According to r²SCAN, Hf2ON2 (P1) has a bulk modulus B_0 of 225 GPa. At the r²SCAN level, Sc2HfNiIr2Al3 (Amm2) shows a bulk modulus B_0 of 147 GPa. According to r²SCAN, Lu2Ba2O5 (No. 46) has a bulk modulus B_0 of 98 GPa. At the r²SCAN level, Rh9CrW2 (No. 123) shows a bulk modulus B_0 of 273 GPa. According to r²SCAN, K2Cs2TeO5 (No. 136) has a bulk modulus B_0 of 41 GPa. At the r²SCAN level, In4Mo (No. 229) shows a bulk modulus B_0 of 78 GPa. According to r²SCAN+U, Ni2MgSbO6 (No. 146) has a bulk modulus B_0 of 176 GPa. According to r²SCAN, Ru2MoNb5 (No. 139) has a bulk modulus B_0 of 228 GPa. At the r²SCAN+rVV10 level, GaRhCa2 (No. 160) shows a bulk modulus B_0 of 34 GPa. At the r²SCAN+U level, CrO5P (No. 2) shows a bulk modulus B_0 of 52 GPa. At the r²SCAN level, MnNiAu (Cmcm) shows a bulk modulus B_0 of 147 GPa. At the r²SCAN level, LiTaO3 (R-3c) shows a bulk modulus B_0 of 165 GPa. Experiment gives LiTaO3 (R3c) a bulk modulus of 125.9 GPa (single crystal, 298 K, constant E, Reuss value from measured single-crystal elastic constants). At the r²SCAN level, Nb6VNi (I4/mmm) shows a bulk modulus B_0 of 173 GPa. At the r²SCAN level, Ni2PtCu2Ga2 (C2/m) shows a bulk modulus B_0 of 178 GPa. According to r²SCAN, SnBiF5 (No. 8) has a bulk modulus B_0 of 25 GPa. At the r²SCAN level, AgFeSrP (No. 129) shows a bulk modulus B_0 of 58 GPa. According to r²SCAN, Nb6GaSb (Pm-3) has a bulk modulus B_0 of 175 GPa. According to r²SCAN, AlGaZnNb (No. 119) has a bulk modulus B_0 of 133 GPa. According to r²SCAN, pentlandite-type RhCo8S8 has a bulk modulus B_0 of 116 GPa. At the r²SCAN level, AlPt5Sb (No. 123) shows a bulk modulus B_0 of 204 GPa. At the r²SCAN level, NiFe2 (No. 63) shows a bulk modulus B_0 of 185 GPa. Experimentally, NiFe2 (alloy, Fm-3m) has a bulk modulus of 101.6 GPa (298 K, adiabatic). According to r²SCAN, ErNi3Al9 (R32) has a bulk modulus B_0 of 115 GPa. According to r²SCAN, In2MnBiS6 (No. 2) has a bulk modulus B_0 of 56 GPa. According to r²SCAN, PdZnAl (I4mm) has a bulk modulus B_0 of 141 GPa.